Computed values

Mg3Sr3N4 [P2/m, monoclinic] by PET-OMat-S (machine-learned potential) => K_0 66 GPa
double perovskite MoNiBa2O6 by DFT (PBEsol) => atomic volume 12.7 A^3/atom [experiment: volume 13.03 Å³/atom (diffraction)]
PdPtSi [F-43m, cubic] by DFT (PBEsol) (remark: without LO-TO splitting) => highest-frequency Γ mode without LO–TO splitting 331 cm-1
ordered Hf0.5Zr0.5O2 [Cmmm, orthorhombic], ε_biax = -3% in the (001) plane, all other strains zero by DFT (PBE) => calculated band-gap energy 3.97 eV
In2Sc4YN7 [R3m, rhombohedral], biaxially strained by -2% in the (11-20) plane by DFT (PBEsol) => orientationally averaged effective hole mass (harmonic average) 0.398 m₀, E(ε) − E(0) 13.41 meV per atom, mean in-plane stress (negative in compression) -8.962 GPa
Ti2Nb2VN5 [I4mm], -1% biaxial strain in the (100) plane by PET-OMat-S (machine-learned potential) => atomic volume 10.0 A^3/atom
In2NBr [R3m, rhombohedral], P = 2 GPa by GLLB-SC => calculated E_g (direct) 1.479 eV
ScAlN2 [P3m1] by rSCAN => calculated E_g (direct) 3.493 eV
CoVGe [P6_3/mmc, hexagonal], in the MnCoGe lattice by DFT (PBE) => total magnetic moment per atom 0.00 μB per atom
In3AlGa4P8 [R3m, rhombohedral] by DFT-LDA => K_0 81 GPa
Ru3LaSi2 [P6/mmm, hexagonal] by vdW-DF => ΔH_f -0.56 eV per atom
NaYC2O6 [C2], -1.6% uniaxial strain along [100] by DFT (PBE) => orientationally averaged effective hole mass (harmonic average) 3.663 m₀, E(ε) − E(0) 1.027 meV per atom, σ_uniaxial (tensile > 0) -1.437 GPa